Computed values

* Sr3VO5 (Pnma): r2SCAN+U enthalpy of formation -2.9 eV/atom
* K4TlAgS4 (I222): r2SCAN meta-GGA enthalpy of formation -1.0 eV/atom
* PBr5 (Pmmn): r2SCAN+rVV10 enthalpy of formation -0.3 eV/atom; vs measured: PBr5 (Pbcm): formation enthalpy -269.9 kJ/mol, or -0.4662 eV/atom (298.15 K)
* Zn2Co3IrS8 (P-43m): r2SCAN meta-GGA enthalpy of formation -0.6 eV/atom
* gamma-Si3N4 (Fd-3m): r2SCAN meta-GGA enthalpy of formation -1.1 eV/atom; vs measured: formation enthalpy -776 kJ/mol (powder, oxide melt drop solution calorimetry)
* NiSnTe3 (Pnma): r2SCAN+rVV10 enthalpy of formation -0.2 eV/atom
* Lu2ZnO4 (P63/mmc): r2SCAN meta-GGA enthalpy of formation -3.0 eV/atom
* NiSi5 (P-3m1): r2SCAN meta-GGA enthalpy of formation -0.1 eV/atom
* Cu12Mo3O16(SO4)5 (Pm): r2SCAN+U enthalpy of formation -1.3 eV/atom
* Ir2Zn3Sn5 (C2/c), NM calculation: r2SCAN meta-GGA enthalpy of formation -0.2 eV/atom
* TiP2 (Pnma): r2SCAN+rVV10 enthalpy of formation -0.9 eV/atom
* SiP2O7 (C2/c), NM calculation: r2SCAN meta-GGA enthalpy of formation -2.5 eV/atom
* Al2GeSb2 (P4/nmm): r2SCAN+rVV10 enthalpy of formation 0.1 eV/atom
* YFeO3 (R3m): r2SCAN meta-GGA enthalpy of formation -2.7 eV/atom
* MgAgGa3Sb4 (P-43m): r2SCAN+rVV10 enthalpy of formation -0.1 eV/atom
* Mn3ScO6 (P1): r2SCAN meta-GGA enthalpy of formation -2.4 eV/atom
* Ba2Sr2BeO5 (P-1): r2SCAN meta-GGA enthalpy of formation -2.9 eV/atom
* LiMg2MnN4 (Pmn21): r2SCANh enthalpy of formation -0.4 eV/atom
* Y2Pt3Si (P21/m): r2SCAN meta-GGA enthalpy of formation -1.3 eV/atom
* IrGe (Pnma): r2SCAN meta-GGA enthalpy of formation -0.3 eV/atom; vs measured: formation enthalpy -66.21 kJ/mol (direct synthesis calorimetry)
* Sr7Sc6ZrO18 (R-3): r2SCAN meta-GGA enthalpy of formation -3.5 eV/atom
* SrTcO3 (C2/c): r2SCAN meta-GGA enthalpy of formation -2.4 eV/atom
* Ta3CoB4 (Pmmn): r2SCAN meta-GGA enthalpy of formation -0.7 eV/atom
* Zr2TiO6 (P21/c): r2SCAN meta-GGA enthalpy of formation -3.6 eV/atom